{"compound": "KThBe2As3", "space_group": "I4mm", "method": "DFT (PBE)", "net magnetic moment μ [μB per atom]": 0.0}
{"compound": "Sr2MnWO6", "space_group": "R-3", "expt.": "Sr2MnWO6 (P21/c): volume 12.92 Å³/atom (diffraction)", "method": "DFT (r2SCAN)", "average volume per atom [Å3/atom]": 13}
{"compound": "Na2InSbS4", "space_group": "P2/m", "method": "DFT (r2SCAN)", "mass density [g/cm^3]": 3.87, "energy relative to the most stable decomposition products [meV per atom]": 43}
{"compound": "BaLa2Sb4", "space_group": "R-3m", "method": "DFT (r2SCAN)", "formation energy [eV per atom]": -1.1}